crystal & space group & case & method & remark & result & experimental value \\
\hline
CdTe (cadmium(II) telluride) & - & 2 GPa & DFT (PBEsol) & - & V/N 32.4 Å3/atom & CdTe (F-43m) at ambient pressure: volume = 34.01 Å³/atom (diffraction) \\
cubic dirubidium sulfide & - & -0.8% (001) biaxial strain & DFT (PBEsol) & - & electron effective mass m* 0.33 m_0 & - \\
cooperite (platinous sulfide) & - & - & hybrid DFT (HSE06) & - & calculated E_g (direct) 1.802 eV & band gap = 1.4 eV (powder, diffuse reflectance) \\
Au2AgIn & P3m1 & - & DFT (PBEsol) & - & lowest q = 0 optical phonon frequency ν_opt (minus sign if imaginary) 47.98 cm-1; ab-plane electron-phonon resistivity at 300 K 9.863 μΩ·cm; ρ_c (phonon-limited, 300 K) 8.155 μΩ·cm; λ_ep 0.329; electron mean free path at 300 K 14.89 nm & - \\
PtCu3 & Pm-3m & -1.2% uniaxial strain along [001] & MEAM (force field) & without LO-TO splitting & highest phonon wavenumber at q = 0 (without LO–TO splitting) 204 cm-1 & - \\
ε-dititanium nitride & P4_2/mnm, no. 136 & - & DFT (PBE) & - & V/N 12.4 Å3/atom & volume = 12.37 Å³/atom (diffraction) \\
AgNiSn2 & P-3m1 & - & MACE-MPA-0 (machine-learned potential) & - & modulus of rigidity (Hill average) 29.35 GPa; Hill Young's modulus E_H 76.90 GPa; elastic constant C11 102.2 GPa; elastic constant C12 52.38 GPa; elastic constant C13 44.32 GPa; elastic constant C33 121.9 GPa & - \\
CsCl-type caesium bromide & Pm-3m, no. 221 & - & DFT (PBE) & - & modulus of rigidity (Hill average) 6.61 GPa; Hill Young's modulus E_H 16.82 GPa; elastic constant C11 26.86 GPa; elastic constant C12 5.02 GPa; elastic constant C44 4.67 GPa & shear modulus = 8.6 GPa, Young's modulus = 22 GPa, C11 = 30.63 GPa (CsCl type, single crystal, 298 K, adiabatic), C12 = 10.3 GPa (at 4.2 K, on a single crystal), C44 = 7.6 GPa (CsCl type, single crystal, 286 K) \\
NaCl-type calcium monosulfide & - & - & PET-OMAD-S (machine-learned potential) & - & V/N 22.3 Å3/atom & volume = 23.03 Å³/atom (diffraction) \\
tetragonal RuAlN2 & P-4m2, no. 115 & - & MACE-MPA-0 (machine-learned potential) & doubtful: it relaxed to a cell whose proportions differ from the given one's by over 8% & formation energy from the elements -0.27 eV atom⁻¹ & - \\
hcp Re & P63/mmc & +3% biaxial strain in the (10-10) plane & EAM (force field) & without LO-TO splitting & highest phonon wavenumber at q = 0 (without LO–TO splitting) 231 cm-1 & - \\
cubic perovskite potassium zinc trifluoride & - & - & DFT (PBEsol) & - & modulus of rigidity (Hill average) 36.77 GPa; Hill Young's modulus E_H 95.98 GPa; elastic constant C11 139.6 GPa; elastic constant C12 53.43 GPa; elastic constant C44 33.07 GPa & shear modulus = 39.2 GPa (cubic perovskite, 295 K, Hill average of measured single-crystal elastic constants, ultrasonic pulse), C11 = 134.5 GPa, C12 = 52.7 GPa, C44 = 38.1 GPa \\
InAlP2 & P3m1 & - & DFT (PBE) & - & electron effective mass m* 0.13 m_0 & - \\
hexagonal LuAuGe & P6_3mc, no. 186 & (0001)-plane biaxial strain: +4.5%, cell clamped out of plane & DFT (r2SCAN) & - & density of electronic states g(E) within roughly 0.2 eV on either side of the Fermi level 0.120 states/eV per atom; strain energy E_s 63.16 meV per atom; mean biaxial stress (tension positive) 9.882 GPa & - \\
trigonal AlBNP & P3m1, no. 156 & [11-20] axis strained uniaxially by -1% & DFT (PBEsol) & - & lattice parameter a 3.152 Å; unit cell dimension c 5.310 Å; D_calc 3.027 g cm⁻³; average nearest-neighbor distance 1.762 Å; min. B–1NN distance 1.593 Å; longest B–neighbour distance in the first coordination sphere 1.593 Å & - \\
cubic TiTaMo2 & Fm-3m, no. 225 & - & DFT (PBEsol) & - & electrical resistivity at 300 K 12.0 μΩ·cm & - \\